DFT results

## trigonal WSSe (space group P-3m1), freestanding sheet, 1-layer-thick film
DFT (LDA) results
remark: doubtful
electron affinity (EA): 4.22 eV

## rhombohedral ordered Al0.5In0.5GaS3 (space group R3)
DFT-PBE results
electron band mass: 0.09 m_0

## CuAu-ordered In0.5Ga0.5Sb, neutral indium on the gallium site, 32 atoms per supercell, pure elements as reference
DFT (LDA) results
remark: doubtful
formation enthalpy: 0.04 eV

## rhombohedral AlGaS3 (space group R3c)
HSEsol results
theoretical band-gap energy: 2.55 eV

## rhombohedral MgRuN2 (space group R3m)
DFT-PBE results
near-Fermi-level density of states (DOS, window half-width ≈ 0.4 eV): 0.603 states/eV per atom

## Ga3AlAs4 (space group Cm), (010) surface, 4.1 Å film
DFT-PBE results
theoretical band-gap energy: 1.88 eV
measured: Ga0.75Al0.25As (alloy, F-43m): band gap = 1.81 eV (film, 300 K, direct, reflectivity)

## calcite-type indium orthoborate (space group R-3c), fluorine at the oxygen position, substitution level 1/24
DFT (LDA) results
theoretical widest DOS gap near the Fermi level EF: 2.338 eV
theoretical occupied-unoccupied gap: 0.000 eV
measured: undoped InBO3 (R-3c): band gap = 5.4 eV (powder)

## bcc tungsten, substitutional niobium dopant, 12.5% Nb doping
DFT-PBE results
near-Fermi-level density of states (DOS, window half-width ≈ 0.4 eV): 0.429 states/eV per atom

## Na2BiSbO4 (space group C2), (100) surface, 14.7 Å film
DFT-PBE results
γ_surf: 0.41 J/m²

## TiSn2SiO8 (space group P3m1)
DFT-PBEsol results
harmonic mean of the directional hole effective masses: 3.067 m_0

## alpha-magnesium metal
WC results
remark: doubtful
near-Fermi-level density of states (DOS, window half-width ≈ 0.4 eV): 0.361 states/eV per atom

## PbCdTe2 (space group Pmn21), (100) surface, 9.1 Å film
DFT (LDA) results
valence band maximum below the vacuum level: 5.23 eV

## tetragonal MgRuSn4 (space group I4/mcm), zinc at the magnesium position, substitution level 1/4
DFT-PBE results
ΔE_sub: 0.52 eV

## theta-TaN (space group P-6m2)
r²SCAN+SOC results
theoretical band-gap energy: 0.00 eV
measured: TaN (ε, hexagonal, P-62m): band gap = 0 eV (a metal, no gap)

## orthorhombic ordered CrAs0.5Sb0.5 (space group Pmn21), (100) face, 7.3 Å slab
DFT-PBEsol results
γ_surf: 1.33 J/m²

## orthorhombic MgSiN2 (space group Pna21), Au substituting for Mg, 1 in 8
DFT-PBE results
cell length a: 5.302 Å
unit-cell edge length b: 6.564 Å
lattice constant c: 5.058 Å
average distance from the dopant site to its 4 nearest neighbors: 2.283 Å
per-atom volume change ΔV/V0: 1.552 %

## tetragonal ordered Mo0.5W1.5Pt3Au3 (space group I4mm)
EAM (force field) results
remark: doubtful: the cell and its end members may not have kept one structure
energy relative to the composition-weighted average of Mo2Pt3Au3 and W2Pt3Au3 in their P4mm forms: 6.743 meV/atom

## Cr2ICl2Br3, sheet
RPBE+U results
remark: doubtful
harmonic mean of the directional hole effective masses: 1.817 m_0

## trigonal ordered MoS0.5Te1.5 (space group P3m1), neutral sulfur vacancy, 24 atoms per supercell
PBEsol0 results
remark: doubtful: the step to a band edge, which was taken from another method's bands, may not hold here
theoretical occupied-unoccupied gap: 0.000 eV

## tin antimonide, (100) surface slab, thickness ≈ 15 Å
WC results
WF: 4.20 eV

## Ga2AlPAs2 (space group Imm2)
DFT-PBE results
V/N: 22.7 Å³ per atom

## monoclinic ordered SnSi1.5Ge1.5C (space group Cm), neutral germanium on the tin site (4-fold site), 30 atoms per supercell
DFT (LDA) results
near-Fermi-level density of states (DOS, window half-width ≈ 0.4 eV): 0.154 states/eV per atom

## 3R-MoS2 (space group R3m), sheet, 5 layers
DFT (LDA) results
remark: doubtful
electron affinity (EA): 4.81 eV
measured: MoS2 (P63/mmc): electron affinity = 4 eV

## orthorhombic MgZn4S4O (space group Imm2)
DFT-r2SCAN results
average distance from S to its 4 nearest neighbors: 2.339 Å

## SiGe (space group P3m1), neutral Ge-on-Si antisite (next to 1 Ge and 3 Si), 24-atom cell
DFT-PBE results
mean outward NN displacement Δr around the defect: 0.039 Å
maximum host-atom displacement Δr_max: 0.047 Å

## MgSnGe4O6, freestanding sheet
DFT-HSE06 results
remark: doubtful
electron affinity (EA): 2.52 eV

## Co2NiSn2S2 (space group C2/m)
SevenNet-l3i5 (machine-learned potential) results
heat of formation: -0.38 eV/atom

## tetragonal ordered InP0.5As0.25Sb0.25 (space group P-42m), tellurium at the antimony position, substitution level 1/4
DFT-PBEsol results
ΔE_sub: 0.03 eV

## cubic lanthanum dihydride, neutral hydrogen interstitial, 48 atoms per supercell
DFT-PBEsol results
near-Fermi-level density of states (DOS, window half-width ≈ 0.4 eV): 0.290 states/eV per atom

## cadmium(II) iodide, sulfur at the iodine position in a sheet, doped with 7.14% sulfur, biaxially strained in-plane by +1%
DFT (LDA) results
electron affinity (EA): 6.37 eV

## monoclinic ordered Mg0.5Zn0.5O (space group Cm)
MACE-MPA-0 (machine-learned potential) results
heat of formation: -2.17 eV/atom

## tetragonal Zn2HfO4 (space group I41/amd), nitrogen at the oxygen position, substitution level 1/16
DFT (LDA) results
remark: doubtful
theoretical widest DOS gap near the Fermi level EF: 2.099 eV